| Formula | Space group | System | Theory | Volume per atom [Å^3/atom] | measured |
|---|---|---|---|---|---|
| orthorhombic TiSi2O6 | No. 21 | biaxial ε_∥ = -1%, (001) plane | PET-OMAD-S (machine-learned potential) | 15.6 | - |
| tetragonal TlGaSeTe | No. 132 | - | PBEsol | 27.5 | - |
| orthorhombic ZrO2 | No. 29 | - | PET-OMAD-S (machine-learned potential) | 11.2 | volume 11.28 Å³/atom (diffraction) |
| rhombohedral NiPt | No. 166 | - | EAM (force field) | 12.7 | - |